At the r2SCAN+DMFT at 600 K with a fixed double counting, paramagnetic level, Al2Co10Y (#71) (double counting: fixed, bands: r2scan, kelvin: 600) shows a paramagnetic DMFT band gap of 0.0 eV, a maximum persistent local moment μ_loc (one Cartesian component, paramagnetic DMFT) of 0.65 μB and a highest DMFT-calculated instantaneous local moment along the quantization axis of 1.55 μB.
At the r²SCAN level, Mn3IrSn (P213) shows a D_calc of 9.56 g/cc, an E_compound − E_competing phases of 98 meV/atom, a cohesive energy per atom of 4.21 eV per atom and a DOS at the Fermi level of 0.39 per eV per atom.
According to r²SCAN, Ba2CaSe (#129) has an average volume per atom of 45 Å³ per atom.
At the r²SCAN level, a (201)-oriented C3Mg2Mn2 surface (#12) shows a work function of 3.2 eV.
At the r2SCAN+U level, a (110)-oriented mullite-type Bi2Fe4O9 surface shows a γ_surf of 1.0 J m⁻².
According to r²SCAN, Co8Ni3 (#12) has a G-modulus of 99 GPa and an elastic modulus of 258 GPa.
At the r²SCAN level, BaCrO6RuSr (#216) shows an average volume per atom of 12 Å³ per atom.
At the r²SCAN level, NTi9 (#65) shows a D_calc of 4.67 g/cc, an E_compound − E_competing phases of 17 meV/atom, a cohesive energy per atom of 5.12 eV per atom and a DOS at the Fermi level of 0.46 per eV per atom.
At the r²SCAN level, BiGdO3 (#11) shows a D_calc of 9.15 g/cc, an E_compound − E_competing phases of 46 meV/atom and a cohesive energy per atom of 5.45 eV per atom.
According to r²SCAN, GaInO5Sn (#10) has a G-modulus of 65 GPa and an elastic modulus of 170 GPa.
At the HSE06 level, AgKNO4Rb (#3) shows a theoretical bandgap energy of 2.3 eV.
At the a learned potential, on a structure that the potential relaxed and DFT didn't level, dialuminum triselenide (Al2Se3) (#167) shows an equilibrium volume V0 from ML force field relaxation only (no DFT relaxation) of 20.02 Å³ per atom, a ΔEf with both energy and relaxation from an ML potential instead of DFT of -1.003 eV per atom and an energy relative to competing phases from a machine-learning potential, on a geometry optimized with the potential but not with DFT of 59 meV/atom. When Al2Se3 (Cc) is measured, the volume is 24.63 Å³/atom (diffraction). When Al2Se3 (phase not stated) is measured, the formation enthalpy is -1.17 eV/atom (298 K).
According to r²SCAN, O3Ta2 (#83) has a net magnetic moment μ of 0.0 μB/atom.
At the r2SCAN+rVV10 level, a (21-31)-oriented rhombohedral caesium germanium bromide surface shows a γ_surf of 0.2 J m⁻².
At the the RPA on formation and cohesion (on r2SCAN's orbitals) level, ordered AlAs0.5P0.5 (#115) shows a cohesive energy E_coh from ACFDT-RPA of 3.88 eV per atom.
At the r2SCAN+rVV10 level, MgCr2ZrTe5 (C2/m) shows a D_calc of 5.96 g/cc, an E_compound − E_competing phases of 74 meV/atom, a cohesive energy per atom of 3.77 eV per atom and a DOS at the Fermi level of 0.32 per eV per atom.
According to r²SCAN, BN3Zn3 (#160) has a formation energy of -0.3 eV per atom.
At the HSE06 level, Tl2W2O7 (P-1) shows a theoretical bandgap energy of 4.4 eV.
According to r2SCAN+rVV10, CoGaSb3Sn2 (#2) has an average volume per atom of 27 Å³ per atom.
At the r²SCAN level, a (100)-oriented Al2Cu7MnSi2 surface (#13) shows a γ_surf of 1.3 J m⁻².
According to r2SCAN+rVV10, a (011)-oriented CdCl3I2 surface (#2) has a γ_surf of 0.2 J m⁻².
At the HSE06 level, AlAs2MnO8 (#18) shows a net magnetic moment μ of 0.3 μB/atom.
At the r2SCAN+rVV10 level, As2Ba2Be2Mn2Te3 (#119) shows a G-modulus of 31 GPa and an elastic modulus of 78 GPa.
At the r2SCAN+U level, LiNiO2 (I41/amd) shows a theoretical bandgap energy of 0.5 eV. When LiNiO2 (R-3m) is measured, the band gap is 0.4 eV (powder).